Computed values

r²SCAN predicts that NaTbO2 (space group I41/amd) has a net magnetic moment μ of 1.5 μB per atom.
r2SCAN+SOC gives cubic Cs2InCrI6 (space group Fm-3m, #225) (remark: not the ground state) a net magnetic moment μ of 0.3 μB per atom.
r²SCAN predicts that orthorhombic KTO (space group Cmmm, #65) has an average volume per atom of 13 Å3/atom. In the lab, KTaO3 (Pm-3m) shows a volume of 12.69 Å³/atom (298 K, diffraction).
PBEsol+D3(BJ) gives rhombohedral KGdSSe (space group R3m, #160) a net magnetic moment μ of 1.8 μB per atom.
GGA-PBEsol predicts that orthorhombic Mn3Nb2Ru3 (space group Cmmm, #65) has an average DOS within approximately ±0.2 eV of the Fermi level of 0.598 states/eV per atom, a spin polarization near the Fermi level of 50.40 % and a maximum local spin moment of 3.097 μ_B.
HSE06+D3(BJ) gives C4H6N2O4 (space group P-1) (at 2 GPa) a calculated min. direct gap of 4.720 eV and a directionally averaged hole effective mass (harmonic mean) of 3.990 mₑ.
GGA-PBEsol gives orthorhombic TiNbRh6In4 (space group Cmmm, #65) an average volume per atom of 16 Å3/atom.
GGA-PBEsol gives InNiF6 (space group R-3) (spins ferromagnetic) a net magnetic moment μ of 0.1 μB per atom.